First-principles data

monoclinic ordered SrZn₀.₅Cd₁.₅GeSi (space group C2, No. 5) by PET-OMAD-S (machine-learned potential) => volume per atom 22 Å3/atom
cubic tantalum ruthenium arsenide TaRuAs (space group F4̄3m, No. 216), (111) biaxial strain, ε = -1.5% by SCAN => volume per atom 17 Å3/atom
trigonal Mg₂Hg₄STe₅ (space group P3m1, No. 156) by r²SCAN => volume per atom 33 Å3/atom
rhombohedral copper gold oxide CuAuO₂ (space group R3̄m, No. 166) by HSE06 => volume per atom 14 Å3/atom
rhombohedral potassium calcium cadmium arsenide KCa₂Cd₂As₃ (space group R3̄m, No. 166) by PBEsol => volume per atom 29 Å3/atom
orthorhombic lead nickel nitride Pb₂NiN₂ (space group Fmmm, No. 69) by r²SCAN+rVV10 => volume per atom 17 Å3/atom
cubic ordered Ta₀.₅Nb₀.₅W (space group F4̄3m, No. 216) by vdW-DF => volume per atom 17 Å3/atom
tetragonal intermetallic Ti₅Ir₃ (space group P4/mmm, No. 123) by PBEsol => volume per atom 15 Å3/atom
trigonal ordered Ga₀.₈₇₅Al₀.₁₂₅S (space group P3m1, No. 156), uniaxial strain ε = -0.5% along [112̄0] by PET-MAD-S 1.6+D3(BJ) (machine-learned potential) => volume per atom 21 Å3/atom
tetragonal intermetallic RuCoNiAl₃ (space group P4mm, No. 99), (110) biaxial strain, ε = -2% by HSE06 => volume per atom 12 Å3/atom
D0a NbNi₃, (010) biaxial strain, ε = -1.6% by r²SCAN => volume per atom 12 Å3/atom [measured: unstrained NbNi3 (Pmmn): volume = 12.44 Å³/atom (diffraction)]
cubic calcium indium oxide Ca₃InO (space group Pm3̄m, No. 221), at 4 gigapascals by LDA => volume per atom 20 Å3/atom